Simulation summary

In experiments on undoped InSe (P-6m2), the band gap is 1.31 eV (4 K, near-band-edge photoluminescence peak). At the HSE06 hybrid DFT level, the neutral point defect O_i in ε-InSe (32-site supercell) shows a computed widest gap near the Fermi level of 1.169 eV and a computed gap between filled and empty levels of 1.169 eV. According to HSE06 hybrid DFT, the point defect Zn_Ga (site 2 of 2) in YGa2N3 (P3m1) (1-in-8 replacement) has a computed widest gap near the Fermi level of 1.765 eV, a computed gap between filled and empty levels of 0.000 eV, a net spin moment of the cell of 1 μB and a largest spin moment on one atom of 0.203 μB. According to HSE06@PBE, a neutral S vacancy (site 3 of 4) in InGa3S4 (P3m1) (32-atom cell) has a computed widest gap near the Fermi level of 0.875 eV and a computed gap between filled and empty levels of 0.875 eV. At the WC level, Ga2AlP3 (Imm2) shows a computed widest gap near the Fermi level of 1.491 eV and a computed gap between filled and empty levels of 1.491 eV. In the lab, CdSe (P63mc) shows a band gap of 1.75 eV (hexagonal, 293 K). According to HSE06@PBE, wurtzite CdSe (P63mc) has a computed widest gap near the Fermi level of 1.530 eV and a computed gap between filled and empty levels of 1.530 eV. According to HSE06@PBE, a sheet of MgAl2H8 has a computed widest gap near the Fermi level of 6.003 eV and a computed gap between filled and empty levels of 6.003 eV. At the optB88-vdW level, S substituting for O (site 9 of 9) in Na5H7Se4O18 (P-1) (1 in 18) shows a computed widest gap near the Fermi level of 2.776 eV and a computed gap between filled and empty levels of 2.776 eV. At the DFT (PBEsol) level, the point defect F_O (next to 4 Y) in LaYO3 (P-3m1) (doped with 16.7% fluorine) shows a computed widest gap near the Fermi level of 3.228 eV and a computed gap between filled and empty levels of 0.000 eV.